Computed values

## NbMoN2 in No. 187, -1% (0001) biaxial strain
DFT (r2SCAN) results
electronic density of states near the Fermi level (within about 0.2 eV): 0.503 states/eV per atom
average Fermi velocity: 3.679 10⁵ m/s
ΔE vs. the undeformed cell: 4.765 meV/atom
direction-averaged in-plane stress σ_ip (positive for tension): -7.173 GPa

## ordered Ta0.5Nb0.5Al3 in No. 123, +1% (001) biaxial strain
TPSS results
electronic density of states near the Fermi level (within about 0.2 eV): 0.133 states/eV per atom

## CrSb (chromium monoantimonide) in No. 194, at 10 GPa
DFT (PBEsol) results
electronic density of states near the Fermi level (within about 0.2 eV): 0.592 states/eV per atom
average Fermi velocity: 4.142 10⁵ m/s
degree of spin polarisation around E_F: 19.18 %
largest single-site spin moment (m_max): 2.344 μ_B
observed: CrSb (B8_1 (NiAs type), P63/mmc) at ambient pressure: ordered moment = 2.7 μB (for Cr, given as 2S, below Neel point, neutron diffraction)

## Fe4Co in No. 69, shear strain of +2.25% between the [100] and [010] directions
DFT (PBEsol) results
electronic density of states near the Fermi level (within about 0.2 eV): 0.996 states/eV per atom
degree of spin polarisation around E_F: 6.73 %
largest single-site spin moment (m_max): 2.384 μ_B
ΔE vs. the undeformed cell: 1.960 meV/atom
shear stress τ: 2.615 GPa

## HfVSi2 in No. 166, in the HfTaSi2 lattice
TPSS results
electronic density of states near the Fermi level (within about 0.2 eV): 0.743 states/eV per atom
average Fermi velocity: 2.939 10⁵ m/s

## ZrSi3C2Ge2 in P3m1
DFT (PBE) results
electronic density of states near the Fermi level (within about 0.2 eV): 0.374 states/eV per atom

## L10 NiFe
WC+SOC results
electronic density of states near the Fermi level (within about 0.2 eV): 0.646 states/eV per atom
average Fermi velocity: 4.334 10⁵ m/s
largest single-site spin moment (m_max): 2.522 μ_B
observed: NiFe (alloy, Fm-3m): ordered moment = 2.6 μB (for Fe, neutron diffuse scattering)

## C7Sn in Cm
vdW-DF-cx results
electronic density of states near the Fermi level (within about 0.2 eV): 0.215 states/eV per atom